Task: estimate the PBEsol result for layered lithium niobite.
Answer: volume 9 Å³ per atom
Experimentally, it has a volume of 9.66 Å³/atom (diffraction).

Q: What does LDA give for VMoS4 (C2/m)?
A: The volume is 16 Å³ per atom.

Task: estimate the PET-MAD-S 1.6 (machine-learned potential) result for GaAlNAs (P3m1) (ε_biax = -2.4% in the (0001) plane).
Answer: volume 16 Å³ per atom

Q: What does PBE give for Hf2TiNb2N5 (Immm) (ε_biax = +2.25% in the (010) plane)?
A: The volume is 11 Å³ per atom.

Q: What does PBE+U give for Eu2Cd6Zn11 (R-3m)?
A: The volume is 20 Å³ per atom.

Task: estimate the PBEsol result for ScZnAlC2 (P-4m2) (under an applied pressure of 3 GPa).
Answer: volume 13 Å³ per atom

Q: What does PBEsol give for ordered BaZr0.5Ti0.5O3 (P4mm) (space group Cm before optimization)?
A: The volume is 14 Å³ per atom.

Task: estimate the rVV10 result for InB3N4 (Imm2).
Answer: volume 12 Å³ per atom

Task: estimate the PET-OMAD-S (machine-learned potential) result for Cu2ZnHfS4 (I-4).
Answer: volume 19 Å³ per atom

Q: What does SevenNet-l3i5 (machine-learned potential) give for OsFeSb3As (Pm) (+1.5% uniaxial strain along [010])?
A: The volume is 20 Å³ per atom.

Q: What does rigid-ion Morse (force field) give for ordered Zr0.5Ti0.5O2 (Pmmm) (+2% uniaxial strain parallel to [001])?
A: The volume is 12 Å³ per atom.

Q: What does PET-MAD-S 1.6+D3(BJ) (machine-learned potential) give for ordered In0.4Ga0.2Al0.4P (R3m) (ε_biax = -1% in the (10-10) plane)?
A: The volume is 22 Å³ per atom.

Q: What does rev-vdW-DF2 give for Zn3CO (R32)?
A: The volume is 14 Å³ per atom.

Q: What does PBEsol give for ThRh3 (Pm-3m)?
A: The volume is 17 Å³ per atom.
As measured, ThRh3 (Pm-3m) has a volume of 18.17 Å³/atom (diffraction).

Task: estimate the PBEsol result for PbAg2O2 (I41/amd).
Answer: volume 16 Å³ per atom
Experiment gives PbAg2O2 (C2/c) a volume of 17.34 Å³/atom (diffraction).

Q: What does SevenNet-0 (machine-learned potential) give for ordered GaP0.5As0.25Sb0.25 (Amm2) (-3% uniaxial strain parallel to [100])?
A: The volume is 23 Å³ per atom.